Computed values

| Formula | Space group | System | Method | Remark | Result | measured |
|---|---|---|---|---|---|---|
| AlBN2 | P-4m2 | ε_biax = +2% in the (100) plane | HSE06@PBE | - | calculated band gap 4.32 eV | - |
| Sn2SSe | R-3m | R-3m-type order, 25% pairs of dissimilar atoms | DFT (LDA) | doubtful: it includes the strain energy of another functional's geometry | energy relative to the R-3m order with 12% unlike pairs -0.021 meV/atom | - |
| VSiC2 | P3m1 | - | PET-MAD-S 1.6 (machine-learned potential) | - | elastic constant C44 81.20 GPa | - |
| SnGe3O8 | Cmmm | - | DFT-PBEsol | - | volume 10.1 Å³/atom | - |
| monoclinic AlNbO4 | C2/m | -4.5% (001) biaxial strain, out-of-plane dimension fixed | HSEsol | - | calculated band gap 5.18 eV | - |
| CoNi4Si10 | C2/m | - | MACE-MPA-0 (machine-learned potential) | - | shear modulus (Hill average) 56.64 GPa; Young's modulus (Hill average) 153.5 GPa | - |
| AgAuS | Pnma | - | AM05 | - | volume 19.5 Å³/atom | - |
| CdSnO2 | P4mm | at 1.5 GPa | rev-vdW-DF2 | - | mean electron effective mass 0.36 m_e | - |
| BaSrHfTiO6 | Cm | - | PBE0 | - | calculated band gap 4.75 eV | - |
| cuprite-type Ag2O | - | +1.5% strain along the [110] axis, no transverse cell relaxation | DFT-PBEsol | without LO-TO splitting | highest zone-center phonon frequency 555 cm-1 | unstrained Ag2O (Pn-3m): highest zone-centre phonon = 540 cm⁻¹ (powder, 300 K, far-infrared absorption) |
| LuYSi2O7 | C2/c | - | DFT-r2SCAN | - | density 5.085 g/cm³; mean distance to the nearest neighbour 1.737 Å; lattice constant a 10.47 Å; lattice constant b 8.922 Å; lattice constant c 6.827 Å; β of the conventional cell 117.7 ° | - |
| Ge3Si | P63mc | - | Tersoff (force field) | - | lowest optical phonon at the zone centre (negative if imaginary) 73.74 cm⁻¹ | - |
| Cu6InSn | P4/mmm | ε_biax = -0.5% in the (001) plane | PET-OMAD-S (machine-learned potential) | - | volume 13.7 Å³/atom | - |
| SrMgF4 | Pmn21 | - | DFT-r2SCAN | doubtful: it includes the strain energy of another functional's geometry | formation energy -3.90 eV/atom | - |
| ErTaO4 | I-4m2 | - | MACE-MPA-0 (machine-learned potential) | - | volume 14.8 Å³/atom | ErTaO4 (P2/c): volume = 12.17 Å³/atom (diffraction) |
| Ti5Sn3 | P63/mcm | ε_biax = -2.4% in the (0001) plane | PET-OMat-S (machine-learned potential) | - | energy relative to the unstrained cell 19.16 meV/atom; mean in-plane stress, positive in tension -6.966 GPa | - |
| Al3Cu2 | P-3m1 | - | DFT-PBEsol | - | resistivity times mean free path, ρλ (along c) 14.39 10⁻¹⁶ Ω m² | - |
| Mg2CdZnO4 | P3m1 | - | DFT-PBEsol | - | lowest optical phonon at the zone centre (negative if imaginary) 54.04 cm⁻¹ | - |
| Hf4TiCN4 | R3m | -0.75% [11-20] uniaxial strain | DFT-PBE | - | mean transverse strain 0.190 % | - |
| CoPtPdNi | Pmmm | - | DFT-PBE | - | density of states within about 0.2 eV of the Fermi level 1.334 states/eV per atom; mean Fermi velocity 2.810 10⁵ m/s; spin polarisation near the Fermi level -68.63 %; largest spin moment on one atom 1.937 μB | - |
| RuCoNiSi6 | I4mm | - | SevenNet-0 (machine-learned potential) | - | elastic constant C44 22.49 GPa; Poisson's ratio (Hill average) 0.457; longitudinal speed of sound in a polycrystal 5.790 km/s; transverse speed of sound in a polycrystal 1.629 km/s; elastic Debye temperature 230.4 K | - |
| Y2O2Se | P-3m1 | constrained to the La2O2Se lattice | HSE03 | - | calculated band gap 2.55 eV | - |
| Sn | Imma | ε_biax = -1.5% in the (001) plane | DFT-PBEsol | - | longest distance from Sn to its first shell of neighbours 3.469 Å; strain normal to the (001) plane 0.678 % | - |
| HfZrTiN3 | P3m1 | - | DFT-PBE | - | density of states within about 0.2 eV of the Fermi level 0.342 states/eV per atom | - |
| Sn2S3Se | - | sheet | DFT-PBE | doubtful | mean electron effective mass 0.37 m_e | - |
| monoclinic K2SnBr6 | - | ε_biax = -1.5% in the (001) plane | DFT-r2SCAN | doubtful | hole mass (harmonic mean over directions) 3.371 m_e | - |
| GeSi4 | R-3m | - | DFT (LDA) | - | volume 20.0 Å³/atom | - |
| GeSiO4 | I41md | +0.5% biaxial strain in the (001) plane | DFT-PBEsol | - | strain normal to the (001) plane -0.275 % | - |
| Mo6InS8 Chevrel phase | - | ε_biax = -2.25% in the (0001) plane | DFT-PBEsol | - | volume 17.7 Å³/atom | - |
| Hg2SSe | P-4m2 | - | PBE+D4 | doubtful | elastic constant C44 12.82 GPa; Poisson's ratio (Hill average) 0.410; longitudinal speed of sound in a polycrystal 2.910 km/s; transverse speed of sound in a polycrystal 1.136 km/s; elastic Debye temperature 126.3 K | - |
| CuAlBr4 | Cmmm | - | PBE+D3(BJ) | - | volume 24.5 Å³/atom | CuAlBr4 (P-42c): volume = 29.04 Å³/atom (293 K, diffraction) |
| δ-WN | P-6m2 | +1.5% uniaxial strain along [11-20], other dimensions held | DFT-PBE | - | lowest optical phonon at the zone centre (negative if imaginary) 430.0 cm⁻¹ | - |